Simulation summary

[LDA] MnSr3N3 [Cmcm]: largest atomic spin magnetic moment = 1.481 Bohr magnetons
[mBJ] Ba2LaRuO6 [R-3]: largest atomic spin magnetic moment = 2.116 Bohr magnetons [measured: Ba2LaRuO6 (P-1): ordered moment = 1.96 μB (powder, for Ru, neutron diffraction)]
[PBEsol] IrAuF6 [R-3] (remark: doubtful): largest atomic spin magnetic moment = 0.661 Bohr magnetons
[HSEsol] LiNiC2O6 [R-3]: largest atomic spin magnetic moment = 1.439 Bohr magnetons
[WC] MnMgF6 [P312]: largest atomic spin magnetic moment = 2.664 Bohr magnetons, magnetocrystalline anisotropy K per atom (K > 0 for an easy axis) = -0.009 meV atom⁻¹, K_u = -0.130 MJ/m³, local orbital moment on the most magnetic species = -0.013 Bohr magnetons
[r2SCAN] FeCsF6 [R-3m]: largest atomic spin magnetic moment = 2.511 Bohr magnetons
[r2SCAN] CuRhF6 [Cm]: largest atomic spin magnetic moment = 1.106 Bohr magnetons
[LDA] VBaNaF6 [P312]: largest atomic spin magnetic moment = 1.712 Bohr magnetons, G_H = 15.71 GPa, aggregate Young's modulus Y (VRH) = 43.53 GPa, elastic stiffness constant C11 = 81.08 GPa, elastic stiffness constant C12 = 62.23 GPa, elastic stiffness constant C13 = 53.81 GPa
[SCAN] Cs2CoF6 [Fm-3m]: largest atomic spin magnetic moment = 3.453 Bohr magnetons
[PBEsol] CuGdF6 [R-3m]: largest atomic spin magnetic moment = 6.811 Bohr magnetons
[WC] Na2LiMnH6 [P-3m1]: largest atomic spin magnetic moment = 1.928 Bohr magnetons
[TASK] MnZnGa4O8 [F-43m], +2% biaxial strain in the (111) plane: largest atomic spin magnetic moment = 4.570 Bohr magnetons
[LDA] OsS2Br12 [C2/m]: largest atomic spin magnetic moment = 1.257 Bohr magnetons
[rev-vdW-DF2] HoSCl [Pmmn], at 8 GPa (remark: doubtful: the cells may be in different spin or electronic states, so their differences needn't come from the stated change): largest atomic spin magnetic moment = 3.741 Bohr magnetons
[HSE06] NbCr3Cu2S8 [R-3m]: largest atomic spin magnetic moment = 2.961 Bohr magnetons
[HSE06] TiCrCl5 [Immm]: largest atomic spin magnetic moment = 3.611 Bohr magnetons
[HISS] ScMnBr5 [C2/c]: largest atomic spin magnetic moment = 4.615 Bohr magnetons
[HSE06] Ru5AgCo4 [P4/mmm], -2% uniaxial strain along [100] (remark: doubtful): largest atomic spin magnetic moment = 2.169 Bohr magnetons
[LDA] A15 V3Ga [Pm-3n], spins ferromagnetic (remark: doubtful): largest atomic spin magnetic moment = 0.000 Bohr magnetons
[LDA] MnRb2CsO4 [I-42m], at 0.5 GPa: largest atomic spin magnetic moment = 1.529 Bohr magnetons
[r2SCAN] MnMg2N3 [P-1], -3% uniaxial strain along [001]: largest atomic spin magnetic moment = 1.385 Bohr magnetons
[mTASK] BiCoRbCl6 [P312], spins ferromagnetic: largest atomic spin magnetic moment = 2.783 Bohr magnetons
[PBEsol] CaMnSb2 [P4/nmm], +1.5% biaxial strain in the (001) plane: largest atomic spin magnetic moment = 3.465 Bohr magnetons, elastic strain energy = 3.689 meV atom⁻¹, mean biaxial stress (tension positive) = 1.616 GPa
[rVV10] C12H10CuN12 [P-1], -0.75% biaxial strain in the (001) plane: largest atomic spin magnetic moment = 0.616 Bohr magnetons, elastic strain energy = 0.113 meV atom⁻¹, mean biaxial stress (tension positive) = -0.243 GPa